Simulation summary

When Hf2ZrO6 (Immm, #71) is calculated with SevenNet-0 (machine-learned potential) (remark: without LO-TO splitting), the highest optical phonon frequency at Γ is 634 cm⁻¹. We ran PBE on ordered Mg0.75Hg0.25F2 (Pmmm, #47) and found that its V/N is 13.1 Å3/atom. We ran PBE on W2AlNi (Pmm2, #25) (under 8 GPa pressure) and found that its V/N is 14.0 Å3/atom. When VW3Ge2Si6 (Cm, #8) (under biaxial strain of -1% in the (100) plane) is calculated with PBEsol, the density of electronic states g(E) within roughly 0.4 eV on either side of the Fermi level is 0.259 states/eV per atom, the ΔE vs. the undeformed cell is 4.184 meV per atom and the average in-plane stress (tensile positive) is -4.912 GPa. In the lab, CdO (Fm-3m) shows a volume of 12.95 Å³/atom (diffraction). When wurtzite CdO is calculated with PBE+D3(BJ), the V/N is 16.4 Å3/atom. We ran PBEsol on La2In (P63/mmc) (+1% biaxial strain in the (0001) plane) and found that its V/N is 31.4 Å3/atom. When ordered Ni2Si0.25Ge0.75 (P-6m2, #187) is calculated with LAK, the calculated bandgap energy is 0.00 eV. When Li5SbO (F-43m) is calculated with MACE-MPA-0 (machine-learned potential) (remark: without LO-TO splitting), the highest optical phonon frequency at Γ is 775 cm⁻¹. We ran HSE06 on RbPbI2Br (Pmmm) (at 4 GPa) and found that its calculated bandgap energy is 1.62 eV. When TaVSn2S6TeSe (P3m1) (+1.6% biaxial strain in the (0001) plane) is calculated with HSEsol, the maximum atom-resolved spin moment is 1.649 μB. Measurements on Cu2In (η, P63/mmc) find a formation enthalpy of -24 kJ/mol. When Cu2In (Amm2) is calculated with vdW-DF, the heat of formation is 0.16 eV per atom. We ran MACE-MPA-0 (machine-learned potential) on eta-Hf3N2 (R-3m, #166) (uniaxially strained by +2% along [0001]) and found that its V/N is 14.0 Å3/atom.